Calculated properties

According to DFT (r2SCAN), monoclinic Ni$_2$Ru$_2$MoTaSi$_6$ in Cm (+1% [001] uniaxial strain) has a cell parameter a of 13.58 angstrom, a unit-cell parameter b of 3.893 angstrom, a c-axis lattice parameter of 6.857 angstrom, a ρ$_{calc}$ of 7.109 g/cm³, an avg. NN distance r$_{NN}$ of 2.413 angstrom and a shortest Ru–neighbor distance in the first coordination shell of 2.427 angstrom.

According to LC-ωPBE, orthorhombic Sr$_2$CdPBi in Cmc2$_1$ (in the Ca$_2$CdPBi lattice) has a calculated band gap E$_g$ of 5.20 eV.

According to DFT (PBEsol), trigonal PbBaTeO$_6$ in P312 (remark: without LO-TO splitting) has an ω$_{max}$(Γ) of 650 cm^-1.

According to SevenNet-l3i5 (machine-learned potential), FeCN2 in P-6m2 has a ΔE$_f$ of 0.14 eV per atom.

In the lab, unstrained GaSe (R3m) shows a band gap of 2.0 eV. At the HSE06+D3 level, gamma-gallium selenide (+0.5% [11$\bar{2}$0] uniaxial strain) shows a calculated band gap E$_g$ of 1.85 eV.

At the DFT (r2SCAN) level, tetragonal Al$_4$Nb$_2$Y in I4/mmm shows a ΔE$_f$ of -0.49 eV per atom.

At the DFT (r2SCAN) level, cubic MnCo$_4$AgSe$_8$ in F$\bar{4}$3m shows a ρ$_{calc}$ of 6.452 g/cm³, an avg. NN distance r$_{NN}$ of 2.401 angstrom, a cell parameter a of 10.20 angstrom and an average of the 6 shortest interatomic distances from the Co site of 2.396 angstrom.

At the r²SCAN+D3(BJ) level, trigonal Zr$_2$HfSe$_6$ in P$\bar{3}$1m (P$\bar{3}$1m ordered phase, 67% dissimilar pairs) shows an atomic volume of 25.4 Å³ per atom.

At the optB86b-vdW level, monoclinic C$_8$H$_2$F$_4$O$_4$ in C2/m (P = 4.5 GPa) shows a calculated band gap E$_g$ of 3.97 eV.

At the DFT (PBEsol) level, HfSi3C4 in P-43m (Imm2 order with 50% unlike pairs) shows a polycrystalline Poisson's ratio ν (Hill average) of 0.300, an aggregate compressional wave velocity V$_P$ of 7.544 km s⁻¹, an aggregate shear-wave velocity V$_S$ of 4.032 km s⁻¹ and a Debye temperature derived from elastic moduli of 591.8 K.

According to optPBE-vdW, orthorhombic Al$_3$TiHf$_4$ in Fmmm has an atomic volume of 19.2 Å³ per atom.

At the PET-OMat-S (machine-learned potential) level, monoclinic Mo$_2$As$_2$P in Cm shows an atomic volume of 17.1 Å³ per atom.

At the DFT (r2SCAN) level, cubic NbCsN$_2$ in Fd$\bar{3}$m (remark: doubtful: two programs disagree under PBEsol) shows an imaginary part of the refractive index at 589 nm of 0.188.

According to DFT (PBEsol), tetragonal Sb$_2$S$_2$Se in I4$_1$md has an atomic volume of 32.8 Å³ per atom.

According to DD-RSH-CAM, cubic NaBaTiBiO6 in No. 216 (biaxial ε_∥ = -1%, (001) plane) has a calculated E$_g$ (direct) of 3.351 eV.

According to WC, rhombohedral Zr$_4$SiN$_5$ in R$\bar{3}$m (remark: doubtful) has a DOS near E$_F$ (about ±0.2 eV) of 0.369 states/eV per atom.